{"compound": "zinc-blende ZnS", "experiment": "volume 19.84 Å³/atom (diffraction)", "method": "DFT (PBE)", "atomic volume [A^3/atom]": 20}
{"compound": "TaNb2", "space_group": "No. 227", "method": "DFT (r2SCAN)", "average DOS within approximately ±0.2 eV of the Fermi level [states/eV per atom]": 0.706, "modulus of rigidity (Hill average) [GPa]": 59.75, "aggregate Young's modulus Y (VRH) [GPa]": 162.2, "elastic tensor component C11 [GPa]": 281.7, "elastic tensor component C12 [GPa]": 143.8, "elastic tensor component C44 [GPa]": 54.30}
{"compound": "YScAlN3", "space_group": "No. 156", "method": "HSEsol", "theoretical direct gap Eg,dir [eV]": 2.528}
{"compound": "Ni3Si", "space_group": "No. 221", "system": "under uniaxial strain of -2.4% in the [110] direction", "experiment": "unstrained Ni3Si (Pm-3m): resistivity 93 μΩ cm (293 K)", "method": "DFT (r2SCAN)", "remark": "doubtful", "resistivity ρ at 300 K [μΩ-cm]": 34}
{"compound": "zinc-blende CdTe", "space_group": "No. 216", "system": "under uniaxial strain of +0.8% in the [110] direction", "method": "PBE+D4", "elastic strain energy [meV atom⁻¹]": 0.190, "uniaxial stress σ (positive in tension) [GPa]": 0.282}
{"compound": "Li2CuSb", "space_group": "No. 216", "system": "under uniaxial strain of +2% in the [111] direction", "method": "DFT (PBEsol)", "atomic volume [A^3/atom]": 16}
{"compound": "LiBPbO4", "space_group": "No. 82", "system": "cell parameters taken from LiBGeO4", "method": "DFT (PBEsol)", "remark": "without LO-TO splitting", "top zone-centre optical mode [cm⁻¹]": 1009}
{"compound": "HfSiC2", "space_group": "No. 156", "system": "(0001) in-plane biaxial strain of +1.6%", "method": "DFT (PBE)", "theoretical direct gap Eg,dir [eV]": 1.659}